[HSE] rhombohedral Cs₄BiSbCl₁₂ (space group R3̄m, No. 166): calculated VBM–CBM gap = 1.1 eV
[r2SCAN+rVV10] YBiTe3 (space group R3m): V/N = 35 Å³ per atom
[GGA-PBE] tetragonal ordered K₀.₄Na₁.₆O (space group I4/mmm, No. 139): V/N = 16 Å³ per atom
[r²SCAN] Re3As7 (space group Im-3m): V/N = 17 Å³ per atom [experimental value: volume 16.54 Å³/atom (diffraction)]